monoclinic WTeSe [Pm, #6], free-standing 2D crystal, thickness of 2 layers
functional: PBE+D3(BJ)
remark: doubtful
work function φ: 4.48 eV

(110)-oriented tetragonal SiO2 surface [I-4, #82], thickness t = 12.5 Å
functional: HSE06@PBE
E_vac − E_VBM: 9.50 eV
expt.: SiO2 (amorphous): ionisation energy 9.4 eV

2H-WSSe
functional: HSE06
calculated band gap: 1.30 eV
expt.: WSSe (P3m1): optical gap 1.89 eV (film, 1 layer, 4 K, reflectance contrast and photoluminescence)

monoclinic YInTe2Cl2 [Pc, #7], free-standing 2D crystal, 1-layer
functional: PBE+D3(BJ)
mean nearest-neighbour (NN) spacing: 2.672 Å
distance between the outermost atomic planes: 3.591 Å
unit-cell edge length a: 7.722 Å
lattice constant b: 7.968 Å